Computed values

potassium tungsten oxide K2W3O10 (No. 139) | r2SCAN | cell volume per atom 13 Å^3/atom
Sr2GaGeN (No. 11) | r2SCAN | cell volume per atom 23 Å^3/atom
Nb-Re-Ir-Pd compound Nb5Re4Ir9Pd2 (No. 123) | r2SCAN | cell volume per atom 15 Å^3/atom
iron hafnium oxide Fe2Hf5O13 (No. 12) | PBE | cell volume per atom 14 Å^3/atom
VTcBr2Cl4 (No. 5) | r2SCAN+rVV10 | cell volume per atom 24 Å^3/atom
cesium bromide CsBr (No. 216) | r2SCAN+rVV10 | cell volume per atom 66 Å^3/atom
Pt2SeBr2 (No. 15) | r2SCAN+rVV10 | cell volume per atom 24 Å^3/atom
manganese vanadium oxide Mn2VO5 (No. 15) | r2SCAN+U | cell volume per atom 12 Å^3/atom
LiCaBi (F-43m) | PBE | cell volume per atom 27 Å^3/atom
nickel oxide Ni2O3 (No. 60) | PBE | cell volume per atom 9 Å^3/atom
Na-Au-Cd compound Na2Au3Cd14 (No. 166) | r2SCAN | cell volume per atom 22 Å^3/atom
PbMgB2O5 (No. 2) | r2SCAN | cell volume per atom 12 Å^3/atom
iron cobalt silicide FeCoSi2 (No. 4) | PBE | cell volume per atom 11 Å^3/atom
U-Rh-Ga compound U3Rh3Ga8 (No. 44) | r2SCAN | cell volume per atom 18 Å^3/atom
MoS2 (Cm) | PBE | cell volume per atom 19 Å^3/atom [measured: MoS2 (R3m): volume = 17.61 Å³/atom (diffraction)]
barium hafnium sulfide BaHfS3 (No. 62) | PBE | cell volume per atom 25 Å^3/atom
Rb4C12(CN2) (No. 10) | r2SCAN+rVV10 | cell volume per atom 16 Å^3/atom
francium iron fluoride FrFeF3 (No. 40) | r2SCAN+U | cell volume per atom 17 Å^3/atom
potassium platinum carbide K2PtC2 (No. 164) | PBE | cell volume per atom 25 Å^3/atom
Th6PaRu3 (P63mc) | LDA | cell volume per atom 25 Å^3/atom
Co2O(PO4) (I41/amd) | PBE | cell volume per atom 11 Å^3/atom
HgCdCoWO6 (No. 1) | r2SCAN+U | cell volume per atom 15 Å^3/atom
Cs2TaBr6 (I4/mmm) | r2SCAN+rVV10 | cell volume per atom 34 Å^3/atom
KSi2N3 (No. 36) | r2SCAN+rVV10 | cell volume per atom 11 Å^3/atom
Pd6CdAl (P4/mmm) | r2SCAN | cell volume per atom 15 Å^3/atom
sodium lead sulfide Na2Pb2S3 (No. 199) | r2SCAN+rVV10 | cell volume per atom 24 Å^3/atom
iron sulfide FeS (No. 58) | r2SCAN | cell volume per atom 19 Å^3/atom [measured: FeS (P-62c): volume = 15.08 Å³/atom (294 K, diffraction)]
Cr2(SO4)3 (No. 148) | r2SCAN | cell volume per atom 12 Å^3/atom [measured: volume = 12.30 Å³/atom (diffraction)]
rock-salt MnSe | HSE06 | cell volume per atom 20 Å^3/atom [measured: volume = 20.66 Å³/atom (diffraction)]
Os-Ir compound Os7Ir5 (No. 148) | r2SCAN | cell volume per atom 14 Å^3/atom
sodium iron nitride NaFeN (No. 129) | r2SCAN | cell volume per atom 12 Å^3/atom
potassium manganese fluoride KMn2F7 (No. 15) | PBE | cell volume per atom 16 Å^3/atom